gamma-tungstic oxide, +2% uniaxial strain along [010] / r2SCAN0+SOC / volume 13.4 Å³ per atom [lab value: unstrained WO3 (P21/c): volume 13.24 Å³/atom (diffraction)]
CuInS$_{2}$ [P3m1] / DFT (PBEsol) / volume 18.9 Å³ per atom [lab value: CuInS2 (I-42d): volume 21.04 Å³/atom (diffraction)]
alpha-tin monotelluride / DFT (LDA) / volume 30.8 Å³ per atom [lab value: SnTe (Fm-3m): volume 31.45 Å³/atom (diffraction)]
ordered InP$_{0.25}$As$_{0.25}$Sb$_{0.5}$ [Pmm2] / DFT (LDA) / volume 29.9 Å³ per atom
CsAcF4 [P4/mmm] / DFT (r2SCAN) / volume 21.1 Å³ per atom
Fr2NaGaCl3F3 [Fmm2] / PET-MAD-S 1.6 (machine-learned potential) / volume 24.4 Å³ per atom
VZrTi$_{2}$Ge$_{2}$ [P$\bar{4}$m2], -1% biaxial strain in the (001) plane / DFT (PBEsol) / volume 16.1 Å³ per atom
AlInCuLiTe$_{4}$ [I$\bar{4}$] / revPBE0 / volume 30.7 Å³ per atom
ZnPbO$_{2}$ [Pnma], at 8 GPa / r2SCAN+SOC / volume 13.6 Å³ per atom
CuAuCo [P3m1], +1% biaxial strain in the (11-20) plane / DFT (PBEsol) / volume 13.5 Å³ per atom
ordered ScSi$_{0.5}$Ge$_{0.5}$Se$_{3}$ [R3] / optPBE-vdW / volume 25.8 Å³ per atom
Al$_{2}$Ru$_{5}$Ta$_{2}$Ti [P4/mmm] / MACE-MPA-0 (machine-learned potential) / volume 14.7 Å³ per atom
ordered ZnSe$_{0.5}$Te$_{0.5}$ [Pmmn] / DFT (LDA) / volume 20.4 Å³ per atom
ordered LaP$_{0.8}$As$_{0.2}$ [Immm] / hybrid DFT (HSE06) / volume 28.0 Å³ per atom
TaLiSe$_{3}$ [R3c] / DFT (PBEsol) / volume 21.3 Å³ per atom
TiSi$_{4}$C$_{5}$ [P3m1] / r2SCAN+D3(BJ) / volume 10.8 Å³ per atom